* TlNaS2 (R-3m): r2SCANh static ε_r 20
* TaTiGdO6 (P312): r2SCAN+U, with HSE06's ε∞ static ε_r 32; vs measured: TaTiGdO6 (alloy, Pnma): static permittivity 37.9 (98% dense, microwave post resonator)
* K3ScB2O6 (Pnnm): r2SCAN0 static ε_r 9
* MgHgTe2 (R3m): r2SCANh static ε_r 13
* BiAg2O3 (Pnn2): r2SCAN meta-GGA static ε_r 21
* FeMgGe2O6 (C2/c): r2SCAN+U, with HSE06's ε∞ static ε_r 8
* ZrCuSiAs-type ZnLaAsO (P4/nmm): r2SCANh static ε_r 23
* K2SbO6P (Pnma): r2SCAN meta-GGA static ε_r 8
* chalcopyrite CdSiAs2: r2SCAN meta-GGA static ε_r 14
* Ca2BiScO6 (P21/c): r2SCAN meta-GGA static ε_r 22
* GaAlN2 (P3m1): r2SCAN meta-GGA static ε_r 9
* AlY3O6 (Cmc21): r2SCAN meta-GGA static ε_r 13
* YCu3Se3 (R-3): HSE06 hybrid DFT static ε_r 15
* chalcopyrite MgGeAs2: r2SCAN+rVV10 static ε_r 12
* Dy2O2S (P-3m1): r2SCANh static ε_r 13
* ordered Mg0.5Zn0.5O (Pmc21): HSE06 hybrid DFT static ε_r 7
* RbO3 (P21/c): r2SCAN, with HSE06's ε∞ static ε_r 5
* Ti2La3LiO9 (P21/c): r2SCANh static ε_r 52
* CsYO2 (P63/mmc): r2SCANh static ε_r 16
* BaAu2SnS4 (C2221): r2SCAN+rVV10 static ε_r 12
* FeGd3O6 (Cmc21): r2SCAN, with HSE06's ε∞ static ε_r 15
* Li2SnSiS4 (Cm): r2SCANh static ε_r 26
* MoCuO4-III: r2SCAN, with HSE06's ε∞ static ε_r 15
* orthorhombic Mo3In2O12: r2SCANh static ε_r 6
* HgTeO4 (P2/c): HSE06 hybrid DFT static ε_r 8
* cubic LaAlO3 (Pm-3m): r2SCANh static ε_r 31; vs measured: LaAlO3 (rhombohedral perovskite, R-3c): static permittivity 23 (298 K)
* ZnMgSi2P4 (I-4): HSEsol static ε_r 10
* two-layer pseudowollastonite (CaSiO3): r2SCANh static ε_r 9; vs measured: static permittivity 6.82 (α, ceramic, microwave frequency)
* wurtzite-stannite ZnAg2GeS4: r2SCAN meta-GGA static ε_r 9
* BiMg3Sb (P3m1): r2SCAN+rVV10 static ε_r 27
* AlCdSbTe (Pmn21): HSEsol static ε_r 11
* Tl2HgSnS4 (I-42m): r2SCAN+rVV10 static ε_r 30